Formula  Symmetry  System  Method  Calculated band gap [eV]  experiment
monoclinic In4PO4I  C2/m  -  HSE06  0.00  -
monoclinic ordered MgS0.25Se0.75  Pm  -3.6% uniaxial strain along [001], other dimensions held  vdW-DF-cx  2.92  -
YAgOSe  R3m  at 8 GPa  r2SCAN  0.98  -
hexagonal AlGa2As3  P63mc  -  HSE06@PBE  1.54  -
tetragonal ordered ZrGe0.5Si0.5O4  I-4  -  PBEsol  4.08  -
orthorhombic PdHfSi  Pnma  -  PW91  0.00  -
brizziite (NaSbO3)  -  -1% biaxial strain in the (0001) plane  HSE06  4.69  unstrained NaSbO3 (ilmenite, R-3): band gap 3.6 eV
Pt2SnSe3S3  -  nanosheet  LDA  0.23  -
rhombohedral HfPbO3  R3m  -1% biaxial strain in the (0001) plane  HSE06  4.10  unstrained HfPbO3 (perovskite, Pbam): band gap 3.4 eV (optical measurement)
Zr4Co7Ge6  Im-3m  +3.6% biaxial strain in the (111) plane  r2SCAN  0.00  -
trigonal ordered Ga0.5In0.5N  P3m1  -  LDA  0.19  Ga0.5In0.5N (alloy, wurtzite, P63mc): band gap 1.75 eV (film, 295 K, optical absorption)
hexagonal ordered Ta0.5Nb0.5N  P-6m2  +2% biaxial strain in the (0001) plane  PBEsol  0.00  -
rhombohedral InScO3  R3c  -  LAK  3.74  -
GeSb2Te4  -  nanosheet  HSE06@PBE  0.68  -
orthorhombic Ta2O5  Pmmn  -  PBEsol  2.12  Ta2O5 (phase not stated): band gap 4.2 eV (300 K)
tetragonal Pb3Zr  I4/mmm  -  SCAN  0.00  -
Mg3Al2N4  C2/c  +1.2% uniaxial strain along [100]  r²SCAN0  5.24  -
trigonal SnHfS2Se2  P3m1  -1.2% biaxial strain in the (0001) plane  LDA (VWN)  0.25  -
monoclinic B3SbP2  Cc  -  PBE0@PBE  2.20  -
cubic BaBrI  F-43m  at 4 GPa  PBE  4.03  BaBrI (Pnma) at ambient pressure: band gap 5.58 eV (measured exciton peak)
rhombohedral Rb2TeCl3Br3  R3m  +4.5% uniaxial strain along [11-20]  HSE06@PBE  2.85  -
WMo2C3  P-6m2  -  revTPSS  0.00  -
monoclinic TiZnO3  C2/m  -  LDA  3.02  TiZnO3 (R-3): band gap 3.06 eV
In3GaAl2N6  P3m1  -2.4% biaxial strain in the (11-20) plane  HSE06@PBE  1.74  -